Calculations on In₂Ga₂BAlAs₆ (space group #8) with optB88-vdW yield a volume of 24 Å³ per atom. When TiO2 (P42/mnm) is measured, the volume is 10.40 Å³/atom (diffraction). With PET-OMat-S (machine-learned potential), we obtain for TiO2 (space group P63/mmc) a volume of 25 Å³ per atom. Calculations on LiAgCO3 (space group P21) with GGA-PBEsol yield a volume of 11 Å³ per atom. Calculations on In₂NAs (space group #160) with GGA-PBEsol yield a volume of 21 Å³ per atom. In the lab, VF3 (R-3c) shows a volume of 12.95 Å³/atom (diffraction). With CHGNet 0.3.0 (machine-learned potential), we obtain for vanadium trifluoride (space group #167) a volume of 14 Å³ per atom. With SevenNet-0 (machine-learned potential), we obtain for Bi₃Pd₄Ba₂As (space group #107) (remark: doubtful: it relaxed to a cell whose proportions differ from the given one's by over 8%) a volume of 28 Å³ per atom. Calculations on ordered In₀.₂Al₀.₈P₀.₆As₀.₄ (space group #160) with PET-OMat-S (machine-learned potential) yield a volume of 23 Å³ per atom. Calculations on ordered Si₀.₃₇₅Ge₀.₆₂₅ (space group #215) with LAK yield a volume of 23 Å³ per atom.